First-principles data

Compound, Symmetry, Case, Functional, Cell volume per atom [Å³/atom], measured
Si, P4_2/mnm, -, DFT-PBEsol, 23, "Si (Fd-3m): volume 20.02 Å³/atom (300 K, diffraction)"
Ba2Li6In, P-3m1, +1.5% strain applied along the [0001] axis, PET-OMat-S (machine-learned potential), 29, -
La3RuAl, Fmmm, -, DFT (r2SCAN), 27, -
TiNi4Al5, P4/mmm, biaxially strained by -2% in the (001) plane, DFT (r2SCAN), 12, -
MgAlBr6, Fm-3m, -, DFT (r2SCAN), 34, -
GaAl3N2P2, P3m1, biaxially strained by +0.75% in the (11-20) plane, DFT (r2SCAN), 15, -
Sr2Rh2GeSi, P4mm, -, TPSS, 24, -
Zr4SnC2Se, P-6m2, -, MACE-MPA-0 (machine-learned potential), 17, -
Co4Ni3Cu, P2/m, -1% strain applied along the [010] axis, SevenNet-l3i5 (machine-learned potential), 11, -
La2CoNiC, P4/mmm, -, DFT (r2SCAN), 20, -
Pd2CuIn, P4/mmm, -, PET-OMAD-S (machine-learned potential), 15, -
Sb2TeO6, Ccce, -, hybrid DFT (HSE06), 13, -
Mg3YTe4, Cmmm, -, optPBE-vdW, 28, -
Pt2Cu2Al, R-3m, -, DFT (r2SCAN), 14, -
CdMgSeTe, Pmn21, -, DFT (r2SCAN), 31, -
Ca3Al2O6, I4/mmm, -, rigid-ion Morse (force field), 11, Ca3Al2O6 (Pm-3m): volume 13.43 Å³/atom (diffraction)
Ti5WZn2, I4/mmm, -, hybrid DFT (HSE06), 16, -
Li2TeBr6, R-3, -, vdW-DF-cx, 27, -
C40 NbSi2, -, biaxially strained by +1.5% in the (10-10) plane, DFT (r2SCAN), 15, unstrained NbSi2 (P6222): volume 14.60 Å³/atom (diffraction)
Rb2KNaCu2Sb2, Pm, -, PET-OMat-S (machine-learned potential), 33, -
Li3AsO4, P-43n, biaxially strained by +1.5% in the (001) plane, PET-OMAD-S (machine-learned potential), 11, -
RuNi2Pt2Pd, I4mm, -, DFT-PBEsol, 13, -
C5H5FIN, P2_1/m, -, PET-OMAD-S+D3(BJ) (machine-learned potential), 13, -
Y2NiPdGa, Imm2, -, PET-OMat-S (machine-learned potential), 20, -
C7H8O2Te, P-1, under 2 GPa, r²SCAN+D3(BJ), 9, -
Fe2CoPd3Ni2, R3m, under 3 GPa, EAM (force field), 13, -
C14H10Br2, P2_1/c, under 1 GPa, rVV10, 10, "C14H10Br2 (P21/c) at ambient pressure: volume 11.83 Å³/atom (293 K, diffraction)"
ReNiSn, P-43m, at 5 GPa, DFT-PBEsol, 16, -
Lu3MoO, R-3c, -, PET-OMat-S (machine-learned potential), 20, -
Mg3Hg2SeTe4, R3m, biaxially strained by -2% in the (0001) plane, DFT-PBEsol, 32, -
Zn4SSe2Te, I-42m, -, SCAN+rVV10, 23, -
Ta6Mo, I4/mmm, biaxially strained by -1.5% in the (110) plane, DFT-PBEsol, 17, -